DFT results

compound & symmetry & case & method & remark & result & expt. \\
\hline
CsNaMgSe₂ & I4̄m2, #119 & - & HSE12 & - & computed energy band gap 3.38 eV & - \\
Ta₂WSnSe₈ & P3m1, #156 & - & vdW-DF-cx & - & DOS within ~0.4 eV of EF 0.469 states/eV per atom & - \\
3R-CuAlO₂ & - & - & rigid-ion Morse (force field) & without LO-TO splitting & maximum zone-center phonon frequency (no LO-TO splitting) 944 1/cm & highest zone-centre phonon 767.2 cm⁻¹ (rhombohedral delafossite, Raman spectroscopy) \\
SnB2TiS6 & R-3 & +1% biaxial strain in the (0001) plane & HSE & - & computed energy band gap 1.04 eV & - \\
Ba₂SrO₃ & P3̄m1, #164 & - & optB88-vdW & - & mh* (harmonic average over directions) 1.598 m_e & - \\
Al₃P₂As & I4̄m2, #119 & under 1 GPa & r²SCAN & - & atomic volume 21.0 A^3/atom & - \\
TlCdInCl₆ & P312, #149 & constrained to the TlHgInCl₆ lattice & PET-MAD-S 1.6 (machine-learned potential) & - & lowest zone-centre optic mode frequency (negative when imaginary) 32.12 1/cm & - \\
MgBr₂ & P6₃mc, #186 & - & LDA (VWN) & - & computed energy band gap 4.06 eV & MgBr2 (P-3m1): band gap 8.2 eV \\
AuAgCu & I4mm & - & PET-OMAD-S (machine-learned potential) & - & formation enthalpy 0.00 eV per atom & - \\
scheelite-type BaMoO₄ & I4₁/a, #88 & +0.75% biaxial strain parallel to (001) & TPSSh & - & computed direct gap Eg,dir 5.088 eV & unstrained BaMoO4 (scheelite, I41/a): optical gap 4.47 eV (powder, ball-milled 30 min at 850 rpm, crystallite size 27 nm, UV-Vis absorption) \\
Sr2PbO4 & P21/m & - & GGA-PBEsol & - & effective mass of electrons 0.48 m_e & - \\
fluorite-type SrCl₂ & Fm3̄m, #225 & -3% biaxial strain parallel to (001) & optB88-vdW & - & computed direct gap Eg,dir 5.249 eV & unstrained SrCl2 (Fm-3m): band gap 7.5 eV \\
Ta₂Se & P4/nmm, #129 & +3% biaxial strain parallel to (001), zero out-of-plane strain & HISS & - & DOS within ~0.2 eV of EF 0.472 states/eV per atom & - \\
NaTaOCl₄ & C2, #5 & - & DFT-LDA & - & computed energy band gap 2.47 eV & - \\
Al₃As₂Sb & I4̄m2, #119 & - & r²SCAN & - & atomic volume 25.0 A^3/atom & - \\
K3InP2 & Ibam & - & r²SCAN & - & a-axis lattice constant 7.677 Å; lattice constant b 14.50 Å; c lattice constant 6.801 Å; density 2.580 g/cc; mean nearest-neighbor separation 2.944 Å & a = 7.658, b = 14.489 Å (diffraction, on the paper's own axes), density 2.58 g/cm³ (orthorhombic, X-ray density) \\
BaSrAuP & F4̄3m, #216 & - & GGA-PBEsol & - & atomic volume 27.3 A^3/atom & - \\
Cs3F2I & P-3m1 & - & HISS & - & computed energy band gap 4.67 eV & - \\
SrLa2ZrO6 & R-3 & - & GGA-PBEsol & - & mh* (harmonic average over directions) 1.713 m_e; Voigt–Reuss–Hill shear modulus 51.27 GPa; Young's modulus (Voigt–Reuss–Hill average) 130.5 GPa; second-order elastic constant C11 210.7 GPa; second-order elastic constant C12 96.06 GPa & - \\
GaAl5PAs5 & P3m1 & - & GFN1-xTB (tight binding) & - & bulk elastic modulus 66 GPa & - \\
LaAl2Sb & P4/mmm & - & r²SCAN & doubtful & mean Fermi velocity ⟨vF⟩ 6.481 10⁵ m/s & - \\
CuAlSe2 & P42/m & +2.25% biaxial strain in the (001) plane & r²SCANh & - & computed direct gap Eg,dir 3.917 eV; energy difference ΔE with respect to the unstrained lattice 1.215 meV/atom; avg. in-plane stress (+ = tension) 0.446 GPa & unstrained CuAlSe2 (I-42d): band gap 2.72 eV (298 K, direct) \\
Y4Ga2O & I4/mmm & - & GGA-PBEsol & - & bulk elastic modulus 78 GPa & - \\
Fr2MoCuI6 & Fm-3m & at 1.5 GPa & GGA-PBEsol & not the ground state & atomic volume 34.2 A^3/atom & - \\
VPd6In & P4/mmm & - & r²SCAN+SOC & - & DOS within ~0.2 eV of EF 0.599 states/eV per atom; maximum local spin moment 1.451 Bohr magnetons; magnitude of the largest atomic orbital magnetic moment 0.028 Bohr magnetons & - \\
CuZr₂N & R3m, #160 & - & PET-OMat-S (machine-learned potential) & without LO-TO splitting & maximum zone-center phonon frequency (no LO-TO splitting) 485 1/cm & - \\
LiAgB2Te4 & I-4 & - & GGA-PBEsol & without LO-TO splitting & maximum zone-center phonon frequency (no LO-TO splitting) 537 1/cm & - \\
Al₃NbO₇ & Cmcm, #63 & - & r²SCAN & - & density 3.479 g/cc; mean nearest-neighbor separation 1.791 Å; a-axis lattice constant 13.19 Å; lattice constant b 5.646 Å; c lattice constant 7.327 Å; d_avg (Al site to first-shell neighbours) 2.281 Å & - \\
NiCuTe & F4̄3m, #216 & under 20 GPa & SevenNet-l3i5 (machine-learned potential) & without LO-TO splitting & maximum zone-center phonon frequency (no LO-TO splitting) 224 1/cm & - \\
ZnAlAsS & R3m, #160 & - & PBEsol+D3(BJ) & without LO-TO splitting & maximum zone-center phonon frequency (no LO-TO splitting) 422 1/cm & - \\
Al3InPAs3 & Cm & - & GGA-PBEsol & - & DOS within ~0.4 eV of EF 0.394 states/eV per atom; highest zone-center phonon frequency of the computed cell 279.6 1/cm; mixing energy relative to In₄PAs₃ and Al₄PAs₃ in the C2/m structure 16.67 meV/atom & - \\
ordered ScSe₀.₅S₀.₅ & R3̄m, #166 & - & RPA@r²SCAN & - & formation enthalpy -1.95 eV per atom & - \\